{"compound": "ordered Hf0.5Ti0.5Se2", "space_group": "P-3m1", "system": "neutral point defect V_Hf, 24-atom supercell, elemental reference states", "method": "LDA", "remark": "doubtful: it includes the strain energy of another functional's geometry", "energy of formation [eV]": 6.87}
{"compound": "ordered In1.5Al0.5S3", "space_group": "R3", "system": "point defect Hg_In (site 1 of 3), site fraction 1/9", "method": "r2SCAN", "remark": "doubtful: the moment doesn't fit the electron count, so bands are partly filled on this k-mesh", "net magnetic moment of the simulation cell (spin only) [Bohr magnetons]": 0.767, "maximum local spin moment [Bohr magnetons]": 0.127}
{"compound": "MgCdZnTe3", "space_group": "P3m1", "method": "PBEsol+D3", "hole effective mass (harmonic mean over directions) [m_0]": 0.215}
{"compound": "AlBN2", "system": "(11-20) slab, ≈8-Å-thick layer, film plane {110} in the underlying cubic frame, outermost Al exchanged for Sc", "method": "PBEsol", "average nearest-neighbor distance [Å]": 1.611, "thickness d from the bottommost to the topmost atom [Å]": 7.885, "nearest-neighbor distance between a substituted site and the rest of the film [Å]": 1.987}
{"compound": "CsRbScTlCl6", "space_group": "F-43m", "method": "B3LYP", "remark": "doubtful: it includes the strain energy of another functional's geometry", "E_mix (ref. Cs2ScTlCl6 and Rb2ScTlCl6, both Fm-3m) [meV/atom]": 0.053}
{"compound": "4H-lead iodide", "space_group": "P63mc", "system": "free-standing 2D crystal, 2L", "method": "GLLB-SC", "calculated direct gap E_g,dir [eV]": 4.138, "experiment": "PbI2 (P63mc): optical gap = 2.58 eV (nanostructure, 3 layers, 3 nm, 4 K, exciton photoluminescence peak wavelength)"}
{"compound": "HfNbS4", "space_group": "P-3m1", "system": "point defect Sb_Nb, site fraction 1/4", "method": "PBE+D3(BJ)", "substitutional energy [eV]": 2.45}
{"compound": "Ga3PO7", "space_group": "R3m", "system": "neutral point defect V_O (3-fold site), 33-atom supercell, elemental reference states", "method": "r2SCAN", "energy of formation [eV]": 5.04}
{"compound": "ordered BaI1.75Cl0.25", "space_group": "Pm", "method": "PBEsol", "remark": "doubtful", "hole effective mass (harmonic mean over directions) [m_0]": 0.987}
{"compound": "ordered AlP0.6As0.4", "space_group": "R3m", "system": "(11-20) surface, 3.9 Å thick film", "method": "r2SCAN", "IP [eV]": 6.13}
{"compound": "L12 PdCu3", "space_group": "Pm-3m", "system": "(111) surface, 4.3 Å thick film", "method": "PW91", "electronic density of states near the Fermi level (within about 0.2 eV) [states/eV per atom]": 0.441}
{"compound": "germanium monosulfide (GeS)", "system": "free-standing 2D crystal", "method": "r2SCAN", "IP [eV]": 5.36}